Computed values

eta2-AlCu, initialized in the C2/m phase; GGA-PBE; calculated bandgap energy 0.00 eV; vs lab value: band gap 0 eV (metallic, no gap)
CaCu5-type Cu5La in P6/mmm, hexagonal; MS2; calculated bandgap energy 0.00 eV; vs lab value: band gap 0 eV (Haucke compound, a metal, no gap)
NaOSY in Pmm2, orthorhombic; HSEsol; calculated bandgap energy 2.91 eV
GeO8Si3 in C2, monoclinic, (001) in-plane biaxial strain of +2.4%; GW (G0W0 from PBE); calculated bandgap energy 8.14 eV
L12 GePt3 in Pm-3m, cubic; AM05; calculated bandgap energy 0.00 eV
tetragonal SrC2 in I4/mmm, +3% uniaxial strain along [110]; HSE06@PBE; calculated bandgap energy 3.00 eV
defect chalcopyrite In2Te4Zn, at 1.5 GPa; HSE06@PBE; calculated bandgap energy 1.56 eV; vs lab value: In2Te4Zn (I-4) at ambient pressure: band gap 1.4 eV (roughly, a direct gap, at an unstated temperature, by optical absorption)
InO3Sc in Cm, monoclinic; HSE03; calculated bandgap energy 3.76 eV